Simulation summary

According to r²SCAN, orthorhombic NiSi (Pmmn) (-2.25% strain along [100], no Poisson relaxation) has a lowest optical phonon frequency at Γ (imaginary shown as negative) of 188.2 cm⁻¹. At the MACE-MPA-0 (machine-learned potential) level, tetragonal AlSb (P4/mmm) shows a V/N of 25.8 Å³/atom. In the lab, AlSb (F-43m) shows a volume of 28.86 Å³/atom (diffraction).